DFT results

crystal	symmetry	case	method	remark	result	experiment
S8 Sn1 Ti1 W2	C2/m	-	r²SCAN	-	mass per unit volume 5.255 g cm⁻³; average nearest-neighbor distance ⟨dNN⟩ 2.427 Å; unit-cell edge length a 11.80 Å; lattice constant b 6.660 Å; c lattice constant 7.460 Å; conventional-cell β 121.5 deg	-
HfSSe	P3m1	sheet, 2 layers	DFT-LDA	-	IP 5.9 eV	-
Sn2SiGe	Imm2	(110) surface, 8.3 Å film, hydrogen-capped	WC	-	electron affinity (EA) 3.7 eV	-
In5PAs2Sb2	Cm	-	GGA-PBEsol	-	unit-cell edge length a 14.58 Å; lattice constant b 4.401 Å; c lattice constant 10.76 Å	-
Hf1 O8 Zr3	I-42m	niobium replacing zirconium (Nb_Zr) (site 1 of 2), 1-in-12 replacement	r2SCAN+D3(BJ)	doubtful: it includes the strain energy of another functional's geometry	substitution energy 3.4 eV	-
Li5 O9 P2 V1	I4/mcm	neutral lithium-on-phosphorus antisite (Li_P), 34 atoms per supercell	GGA-PBE	-	average outward displacement of the defect's nearest neighbors 0.119 Å; maximum change in position of a host atom 0.629 Å	-
La4Se3O4	Amm2	Sb substituting for Se (13-fold site), 1 in 9	GGA-PBEsol	-	unit-cell edge length a 8.389 Å; lattice constant b 4.109 Å; c lattice constant 13.17 Å; mean dopant-site bond length (CN = 13) 3.336 Å; atomic volume change ΔΩ/Ω0 1.120 %	-
ferroelectric lithium tantalate	-	-	GGA-PBEsol	-	V/N 11 Å^3/atom	volume = 10.57 Å³/atom (293 K, diffraction)
SnGe2SeTe2	P3m1	(11-20) surface, 6.2 Å film	PET-OMAD-S (machine-learned potential)	-	surface energy σ 0.5 J/m²	-
Bi1 Sb1 Se1 Te2	P2/m	iodine replacing tellurium (I_Te) (next to 2 Bi and 1 Sb), 12.5% I doping	PBE+D3(BJ)	-	calculated electronic gap between occupied and empty levels 0.000 eV	-
Ge1 Ni4 Si3	R3	antimony replacing germanium (Sb_Ge), 1-in-4 replacement	GGA-PBEsol	-	unit-cell edge length a 6.385 Å; c lattice constant 8.031 Å; mean dopant-site bond length (CN = 7) 2.561 Å; atomic volume change ΔΩ/Ω0 2.484 %	-
Fe1 Ga1 Lu1 O4	R3m	neutral iron-on-lutetium antisite (Fe_Lu), 28-atom supercell, referenced to the pure elements	GGA-PBE	-	energy of formation 6.1 eV	-
Al2 As4 Ga1 In3 P2	C2	-	GGA-PBE	-	V/N 25 Å^3/atom	-
In4GaAs5	Imm2	-	GGA-PBE	-	K0 50 GPa	-
ruthenium aluminide (RuAl)	P4/mmm	neutral vacancy on the ruthenium sublattice (V_Ru), -2.4% biaxial (001) strain, 32-atom supercell, Al-rich conditions	PET-OMAD-S (machine-learned potential)	-	energy of formation 0.1 eV	-
boron phosphide (BP)	P6₃/mmc	free-standing 2D crystal, number of layers: 3	HSE	-	electron affinity (EA) 4.9 eV	-